| formula | space group | method | remark | formation energy per atom [eV per atom] | measured |
|---|---|---|---|---|---|
| MgZnHgTe3 | C2221 | PET-MAD-S 1.6 (machine-learned potential) | - | -0.62 | - |
| platinum diantimonide | P-3m1 | DFT-LDA | doubtful: it includes the strain energy of another functional's geometry | -0.26 | PtSb2 (Pa-3): formation enthalpy -161 kJ/mol (at 298 K, by direct synthesis calorimetry) |
| BiNbTe5 | Pm | DFT-LDA | doubtful: it includes the strain energy of another functional's geometry | 0.23 | - |
| BaRh2B2 | I4/mmm | MS2 | doubtful: it includes the strain energy of another functional's geometry | -0.36 | - |
| ordered TlCl0.5Br0.5 | P4/mmm | DFT-LDA | - | -0.97 | - |
| IrCu7 | P4/mmm | SevenNet-l3i5 (machine-learned potential) | - | 0.10 | - |
| Li2MgPb | Fm-3m | PET-MAD-S 1.6 (machine-learned potential) | - | -0.31 | - |
| L12 TaIr3 | Pm-3m | SevenNet-0 (machine-learned potential) | - | -0.68 | - |
| CoNiRhAl | I-4m2 | LAK | doubtful: it includes the strain energy of another functional's geometry | -0.32 | - |
| TaZrS3Te | P3m1 | PBE+D3(BJ) | - | -1.11 | - |
| MnCoPtNi | Pmmm | PET-OMat-S (machine-learned potential) | - | -0.17 | - |
| TiVSi2 | Pmmm | SCAN | doubtful: it includes the strain energy of another functional's geometry | -0.40 | - |
| Pt2Ga3 | P-3m1 | SevenNet-0 (machine-learned potential) | - | -0.61 | - |
| tetragonal CaTiO3 | I4/mcm | TPSS | doubtful: it includes the strain energy of another functional's geometry | -3.21 | CaTiO3 (perovskite, Pnma): formation enthalpy -1660.8 kJ/mol (298 K) |
| NbSi2CGe2 | P3m1 | DFT (PBE) | - | 0.25 | - |
| YPt2Si2 | P4/nmm | DFT (PBE) | doubtful: it includes the strain energy of another functional's geometry | -1.06 | - |
| Na2Cd2CTe | Pmm2 | DFT (PBEsol) | - | 0.25 | - |
| ordered Cd0.5Hg0.5Br2 | P-4m2 | r2SCAN meta-GGA | doubtful: it includes the strain energy of another functional's geometry | -0.90 | - |
| Ni2Al | P-3m1 | SevenNet-l3i5 (machine-learned potential) | - | -0.52 | - |
| Pb2CGe | Cm | revTPSS | doubtful: it includes the strain energy of another functional's geometry | 0.98 | - |
| MgAgP | P-62m | r2SCAN meta-GGA | doubtful: it includes the strain energy of another functional's geometry | -0.33 | - |
| ReNbTe4 | P3m1 | DFT-LDA | doubtful: it includes the strain energy of another functional's geometry | -0.06 | - |
| Ag6V2O7 | P2/c | PBE+U | - | -1.19 | - |
| ScAlO3 | R-3 | WC | - | -3.41 | - |
| Ce2CoAgIn | Pmc2_1 | MACE-MPA-0 (machine-learned potential) | - | -0.29 | - |
| Te2MoO9 | Cmmm | MS2 | doubtful: it includes the strain energy of another functional's geometry | -1.30 | - |
| PdPt2NiSi4 | Pm | MACE-MPA-0 (machine-learned potential) | - | -0.61 | - |
| ordered Ga0.5In1.5O3 | Cm | DFT (PBEsol) | - | -1.55 | - |
| ZnCdTa2O7 | Imma | DFT (PBE) | doubtful: it includes the strain energy of another functional's geometry | -2.37 | - |
| VReS2Te2 | P-6m2 | DFT (PBE) | doubtful: it includes the strain energy of another functional's geometry | -0.22 | - |
| LiNiAl2 | Fm-3m | PET-OMat-S (machine-learned potential) | - | -0.48 | - |
| NbAg | P4/mmm | DFT (PBEsol) | - | 0.23 | - |